First-principles data

According to PBE0@PBE, the alpha-LiAlO2(11-20) surface (film 8.4 angstroms in thickness) has a conduction band minimum below the vacuum level of 1.6 eV.
Experimentally, MgO (Fm-3m) has an electron affinity of 1 eV. According to LDA, the (110) surface of MgO (Fm-3m) (13.4 Å film) has a conduction band minimum below the vacuum level of 2.4 eV.
According to LDA, a (11-20) film of GeTe (about 13 Å thick, with Cd for the outermost Ge) has a conduction band minimum below the vacuum level of 4.5 eV.
Experiment gives GaAs (F-43m) an electron affinity of 4.07 eV (p-type). At the PBE+D3 level, the wurtzite GaAs(11-20) surface (film 8.0 angstroms in thickness) shows a conduction band minimum below the vacuum level of 3.6 eV.
Measurements on CdSe (P63mc) find an electron affinity of 4.95 eV (approximate value). According to RPBE, the (110) surface of zinc-blende CdSe (F-43m) (8.6 Å film) has a conduction band minimum below the vacuum level of 4.1 eV.
In experiments on CaSe (Fm-3m), the electron affinity is 2.32 eV (temperature dependence of conductivity and thermionic emission). According to PBE, the rock-salt CaSe(110) surface (film 8.4 angstroms in thickness) has a conduction band minimum below the vacuum level of 2.4 eV.
At the HSE06@PBE level, the (10-10) surface of Ca2NH (P-3m1) (12.0 Å film) shows a conduction band minimum below the vacuum level of 1.3 eV.
At the LDA level, the Sn2Sb2Se5(010) surface (Cm, no. 8) (film 8.9 angstroms in thickness) shows a conduction band minimum below the vacuum level of 4.8 eV.
According to PBE, the Si3C(11-20) surface (P3m1, no. 156) (film 3.4 angstroms in thickness) has a conduction band minimum below the vacuum level of 4.4 eV.
At the PBE level, an isolated sheet of Sb2Te2Se (remark: doubtful) shows a conduction band minimum below the vacuum level of 4.2 eV.
At the PBE level, the γ-Y2Si2O7(010) surface (film 16.2 angstroms in thickness) shows a conduction band minimum below the vacuum level of 2.2 eV.
According to LDA, the ordered Si0.5Ge0.25Sn0.25(100) surface (Pmma, no. 51) (hydrogen-terminated film, 8.0 Å thick) has a conduction band minimum below the vacuum level of 4.1 eV.
At the PBE level, the (001) surface of Na4IrO4 (I4/m) (9.5 Å film) (remark: doubtful) shows a conduction band minimum below the vacuum level of 3.3 eV.
According to LDA, an isolated sheet of Bi2Sb4Te9 (C2/m, no. 12) (2L) has a conduction band minimum below the vacuum level of 4.6 eV.
In the lab, the (100) surface of Ga2O3 (C2/m) shows an electron affinity of 4 eV (single crystal, (100) face, photoemission spectroscopy). At the LDA level, the β-Ga2O3(100) surface (C2/m, no. 12) (film 6.1 angstroms in thickness) shows a conduction band minimum below the vacuum level of 5.6 eV.
At the PBE level, the (100) surface of BaBiO2Cl (Cmcm) (5.8 Å film) shows a conduction band minimum below the vacuum level of 3.7 eV.